Crystal & Space group & Case & Theory & Remark & Result & lab value \\
\hline
InS & Pnnm & (001) in-plane biaxial strain of +1% & r2SCAN meta-GGA & without LO-TO splitting & ω$_{max}$(Γ) 334 cm-1 & unstrained InS (Pnnm): highest zone-centre phonon = 317.6 cm⁻¹ (single crystal, 300 K, Raman scattering) \\
SiC & P4$_2$/mnm & - & B1WC & - & theoretical band gap 2.96 eV & SiC (6H, P63mc): band gap = 3.05 eV (298 K) \\
Rb$_2$PdF$_5$ & P4/mmm & at a pressure of 2.5 GPa & SOGGA & - & atomic volume 17.3 A^3/atom & - \\
KAg$_2$PO$_3$S & Cm & - & DFT (PBEsol) & - & average electronic part of the relative permittivity 4.848; long-wavelength index of refraction (isotropic average) 2.202 & - \\
LuWO$_4$ & P2/c & at a pressure of 10 GPa & BEEF-vdW & - & DOS near E$_F$ (about ±0.4 eV) 0.479 states/eV per atom & - \\
ordered BeZnS$_{0.5}$Te$_{1.5}$ & P$\bar{4}$m2 & - & DFT (PBEsol) & - & elastic stiffness coefficient c$_{13}$ 46.11 GPa; elastic stiffness coefficient c$_{33}$ 89.89 GPa; elastic stiffness coefficient c$_{44}$ 38.82 GPa; ν$_H$ 0.279; longitudinal sound speed in the polycrystalline material 4.479 km s⁻¹; polycrystalline shear wave velocity 2.479 km s⁻¹ & - \\
tetragonal BiOBr & P4/nmm & - & HSEsol & - & atomic volume 20.9 A^3/atom & volume = 20.64 Å³/atom (diffraction) \\
CrWPt8Pd2 & Fmmm & - & DFT (PBEsol) & - & DOS near E$_F$ (about ±0.4 eV) 1.062 states/eV per atom; spin polarization around the Fermi energy 11.63 %; modulus of rigidity (Hill average) 104.3 GPa; VRH Young's modulus 277.1 GPa; maximum phonon frequency at Γ (simulation cell) 220.0 cm-1; highest spin moment of any atom 1.714 μB & - \\
CsLiHgS$_2$ & I$\bar{4}$m2 & - & PET-MAD-S 1.6 (machine-learned potential) & - & atomic volume 26.1 A^3/atom & - \\
Mn$_2$CoGe & F$\bar{4}$3m & -3% biaxial strain parallel to (001), zero out-of-plane strain & PBEsol+DMFT & - & largest paramagnetic-state d-shell local moment at long times 3.085 μB; maximum short-time (τ = 0) d-shell moment 3.342 μB & - \\
Ti$_2$WC$_2$Si & P6$_3$mc & - & r2SCAN meta-GGA & - & e-ph resistivity at 300 K (I ∥ ab) 26.11 uOhm cm; phonon-induced electrical resistivity in the c direction at 300 K 38.01 uOhm cm; e-ph coupling constant 0.458; mean free path l$_e$ of conduction electrons at 300 K 7.652 nm & - \\
AgTeF$_6$ & Fm$\bar{3}$m & - & DFT (PBEsol) & - & ν$_H$ 0.385 & - \\